Computed values

Within SCAN, tetragonal NbTeF2 (P4/mmm) is found to have an average volume per atom of 22.8 Å³ per atom.
Within EAM (force field), orthorhombic Ta3Mo2 (Fmmm) is found to have an average volume per atom of 16.9 Å³ per atom.
Within rigid-ion Morse (force field), rutile GeO2 (P42/mnm) (+0.8% biaxial strain in the (001) plane) is found to have an average volume per atom of 9.5 Å³ per atom. Measurements on unstrained GeO2 (P42/mnm) find a volume of 9.20 Å³/atom (diffraction).
Within MACE-MPA-0 (machine-learned potential), monoclinic In6PAs5 (Cm) (-1.5% biaxial strain in the (100) plane) is found to have an average volume per atom of 28.8 Å³ per atom.
Within PET-OMAD-S (machine-learned potential), orthorhombic ZrTaTi2Si4 (Pmmm) (-2.4% biaxial strain in the (100) plane) is found to have an average volume per atom of 15.0 Å³ per atom.
AlSb was studied in LAK, where its average volume per atom equals 30.8 Å³ per atom. Experiment gives it a volume of 28.86 Å³/atom (diffraction).
monoclinic HfTiSi2 (P21/m) was studied in CHGNet 0.3.0 (machine-learned potential), where its average volume per atom equals 16.1 Å³ per atom.
tetragonal CdHgSe2 (P-4m2) was studied in revPBE, where its average volume per atom equals 31.5 Å³ per atom.
rhombohedral LaTaP2Br2 (R-3m) was studied in rev-vdW-DF2 (remark: doubtful: it relaxed to a cell whose proportions differ from the given one's by over 8%), where its average volume per atom equals 23.8 Å³ per atom.
Within PET-OMat-S (machine-learned potential), tetragonal Cs2PbSnCl6 (P4/mmm) is found to have an average volume per atom of 36.8 Å³ per atom.
Within MACE-MPA-0 (machine-learned potential), InSb is found to have an average volume per atom of 36.1 Å³ per atom. When it is measured, the volume is 34.12 Å³/atom (diffraction).
orthorhombic AuSbSn2O6 (Pmm2) was studied in MACE-MPA-0 (machine-learned potential), where its average volume per atom equals 14.0 Å³ per atom.
Within SCAN, cubic IrSi (Pm-3m) is found to have an average volume per atom of 12.8 Å³ per atom. In the lab, IrSi (Pnma) shows a volume of 13.99 Å³/atom (diffraction).
NaBaTiBiO6 (F-43m) was studied in PBE, where its average volume per atom equals 14.0 Å³ per atom.
Within LDA, 1T-HfSe2 (at 1 GPa) is found to have an average volume per atom of 22.8 Å³ per atom.
Mn6MgInC2 (Fm-3m) (no spin) was studied in MS2, where its average volume per atom equals 11.3 Å³ per atom.
Within r2SCAN, orthorhombic MgVO3 (Cmcm) is found to have an average volume per atom of 13.9 Å³ per atom. Experimentally, MgVO3 (Cmmm) has a volume of 13.88 Å³/atom (diffraction).
tetragonal Lu2LaAlO6 (I4/m) was studied in MACE-MPA-0 (machine-learned potential), where its average volume per atom equals 13.1 Å³ per atom.
pyrochlore La2Sn2O7 (-3% biaxial strain in the (001) plane) was studied in PET-MAD-S 1.6+D3(BJ) (machine-learned potential), where its average volume per atom equals 13.4 Å³ per atom.
Within PBE, orthorhombic NdGa (Cmcm) (-2% biaxial strain in the (010) plane) is found to have an average volume per atom of 26.3 Å³ per atom. In the lab, unstrained NdGa (Cmcm) shows a volume of 26.04 Å³/atom (diffraction).
Au was studied in PET-MAD-S 1.6 (machine-learned potential), where its average volume per atom equals 17.8 Å³ per atom. Measurements on Au (Fm-3m) find a volume of 16.88 Å³/atom (293 K, diffraction).
Within AM05, rhombohedral RuIr3O8 (R-3) (-2.4% biaxial strain in the (0001) plane) is found to have an average volume per atom of 9.3 Å³ per atom.
monoclinic BiSbSeTe2 (Cm) (+1% biaxial strain in the (001) plane) was studied in PET-MAD-S 1.6+D3(BJ) (machine-learned potential), where its average volume per atom equals 32.2 Å³ per atom.
rhombohedral EuPbTe2 (R-3m) was studied in SevenNet-0 (machine-learned potential), where its average volume per atom equals 35.7 Å³ per atom.
HgZn2S3 (P3m1) was studied in Stillinger-Weber (force field), where its average volume per atom equals 21.5 Å³ per atom.
Within SevenNet-0 (machine-learned potential), monoclinic ScTaO4 (Pc) (+1% biaxial strain in the (010) plane) is found to have an average volume per atom of 11.3 Å³ per atom.
Within PBEsol, rhombohedral Al2PSb (R3m) (-1.6% biaxial strain in the (0001) plane) is found to have an average volume per atom of 24.1 Å³ per atom.
rhombohedral MoCo3Ge4 (R3) was studied in MACE-MPA-0 (machine-learned potential), where its average volume per atom equals 13.3 Å³ per atom.
Within PBE, orthorhombic BaPbSn2O6 (Amm2) (+1% biaxial strain in the (001) plane) is found to have an average volume per atom of 14.7 Å³ per atom.
Within r²SCAN+rVV10, Co3NiSi8 (C2/m) (-3.6% uniaxial strain along [001]) is found to have an average volume per atom of 12.3 Å³ per atom.
monoclinic HfSnO4 (P21/m) (-1% biaxial strain in the (010) plane) was studied in PET-OMat-S (machine-learned potential), where its average volume per atom equals 11.8 Å³ per atom.
Within PBE, BaTiO3 (P63/mmc) is found to have an average volume per atom of 15.1 Å³ per atom. When BaTiO3 (R3m) is measured, the volume is 12.84 Å³/atom (diffraction).